DFT results

With GGA-PBE, we obtain for Ni3CoSi4 (R3) (+2% (0001) biaxial strain, out-of-plane dimension fixed) a mean NN distance of 2.381 Å, a minimum first-shell distance around Co of 2.324 Å and a largest Co–ligand distance in the first coordination shell of 2.448 Å.

With rSCAN, we obtain for cubic TiBaO3 (Pm-3m) a me* of 0.63 mₑ. In experiments on TiBaO3 (phase not stated), the electron mass is 10 m_e (smallest effective mass, slightly oxygen-deficient).

With GGA-PBE, we obtain for ordered Ga0.8Al0.2P (Cm) ((001) in-plane biaxial strain of +2%) a lattice parameter a of 13.17 Å, a b of 3.972 Å, a lattice constant c of 9.529 Å, a ρ_calc of 3.575 g cm⁻³, a mean NN distance of 2.394 Å and a minimum first-shell distance around Ga of 2.393 Å.

With PBE+U, we obtain for SnPbSrBaO6 (P3m1) a me* of 0.44 mₑ.

With GGA-PBE, we obtain for Al2NP (R3m) an E_f of -0.7 eV atom⁻¹.

With PET-OMAD-S+D3(BJ) (machine-learned potential), we obtain for ordered CuGa0.5Al0.5S2 (I-4) ((001) in-plane biaxial strain of +0.75%) a V/N of 18 Å³ per atom.

With GW (G0W0@PBE), we obtain for h-BN (P6_3/mmc) ((0001) in-plane biaxial strain of -4.5%) a calculated Eg of 5.6 eV. Experiment gives unstrained BN (hexagonal, P63/mmc) a band gap of 6.4 eV (approximate).

With PBE+U, we obtain for Fe2CuBa2O5 (Immm) a lattice parameter a of 3.668 Å, a b of 4.286 Å and a lattice constant c of 18.64 Å.

With PBE0@PBE, we obtain for ZnBaOS (Cmcm) ((100) in-plane biaxial strain of +1.2%) a calculated Eg of 4.2 eV. When unstrained ZnBaOS (Cmcm) is measured, the band gap is 3.9 eV (powder, diffuse reflectance).

With r²SCAN, we obtain for ordered Sn0.125Ge0.125Si0.75 (Amm2) a calculated minimum vertical band gap of 0.621 eV.

Calculations on ReSn3S8 (P-6m2) with PBE+D3(BJ) yield a N(E) within ~0.4 eV of EF of 0.195 states/eV per atom.

With GGA-PBEsol, we obtain for GeSn2N4 (P2_1/m) ([100], [010] shear strain component = +5.4%) a calculated minimum vertical band gap of 0.583 eV.

With DFT-LDA, we obtain for B2NP (R3m) ((0001) in-plane biaxial strain of -2%) a minimum optical phonon frequency ω_min at the Γ point (imaginary modes negative) of 291.9 cm^-1.

With LAK, we obtain for CrSrO4 (I4_1/amd) (using the CaCrO4 cell parameters) a calculated Eg of 2.7 eV. As measured, unstrained CrSrO4 (P21/c) has a band gap of 2.44 eV.

With PET-OMat-S (machine-learned potential), we obtain for ilmenite-type ZnGeO3 a c44 of 21.68 GPa.

Calculations on BiVO4 (P2/m) with PBE+rVV10L (remark: doubtful) yield a N(E) within ~0.2 eV of EF of 0.123 states/eV per atom.

With MACE-MPA-0 (machine-learned potential), we obtain for FePt4Co3 (P-4m2) a V/N of 14 Å³ per atom.

With HSE06@PBE, we obtain for MgZrO3 (Cm) (-1.2% biaxial strain in the (001) plane) a calculated Eg of 4.9 eV.

With GGA-PBEsol, we obtain for Nb3V2N5 (I4/mmm) (-1.5% biaxial strain in the (001) plane, other dimensions held) a calculated Eg of 0.0 eV.

With r²SCAN, we obtain for CdAgN (P6_3/mmc) (using the AgZnN cell parameters) a N(E) within ~0.2 eV of EF of 0.239 states/eV per atom.

Calculations on Mg2CdZnO4 (P3m1) (-2% biaxial strain in the (11-20) plane) with GGA-PBEsol yield a V/N of 13 Å³ per atom.

Calculations on MgZnGe2O6 (R3) (-1.2% uniaxial strain along [11-20]) with GGA-PBEsol yield a me* of 0.28 mₑ.

With GGA-PBEsol, we obtain for Be (P63/mmc) a bulk modulus B of 124 GPa. When it is measured, the bulk modulus is 110 GPa (hcp).

With GGA-PBEsol, we obtain for Co5Re3 (Pmm2) ((010) in-plane biaxial strain of +2.4%) a N(E) within ~0.2 eV of EF of 1.045 states/eV per atom, a spin polarization near the Fermi level of -19.67 %, a largest on-site spin moment of 1.359 Bohr magnetons and a mean in-plane stress (negative in compression) of 12.08 GPa.

With r²SCAN, we obtain for NiPt2Co2Fe5 (P4/mmm) (uniaxial strain ∥ [110]: -2%) a net spin moment of 1.9 μ_B/atom.

With GGA-PBEsol, we obtain for Ag (Fm-3m) a vt (polycrystal) of 1.808 km/s and a Debye temperature ΘD from the average sound velocity of 237.3 K. Experiment gives it a transverse speed of sound of 1.61 km/s (polycrystal, 295 K) and a Debye temperature of 220 K (fcc).

Calculations on Pd3PtSi4 (Pm) ((010) in-plane biaxial strain of +2.4%) with GGA-PBE yield a N(E) within ~0.2 eV of EF of 0.287 states/eV per atom, an elastic strain energy of 7.837 meV/atom and a mean in-plane stress (negative in compression) of 3.111 GPa.

With AM05, we obtain for NiCoB2 (Pmn2_1) a N(E) within ~0.2 eV of EF of 0.453 states/eV per atom.

Calculations on ScTaO4 (Cmc21) (at 5 GPa) with GGA-PBEsol yield a V/N of 12 Å³ per atom.

With GGA-PBEsol, we obtain for PtNi3GeSi3 (Pm) (+1.2% biaxial strain in the (010) plane) a lattice parameter a of 5.297 Å, a b of 3.394 Å, a lattice constant c of 5.809 Å, a ρ_calc of 8.396 g cm⁻³, a mean NN distance of 2.327 Å and a minimum first-shell distance around Ge of 2.368 Å.

Calculations on FePd (Pm-3m) with AM05 (remark: not the ground state) yield a V/N of 13 Å³ per atom.

With HSE, we obtain for AgCuK4P2 (C2/m) ((100) in-plane biaxial strain of +1.5%) a calculated Eg of 1.7 eV.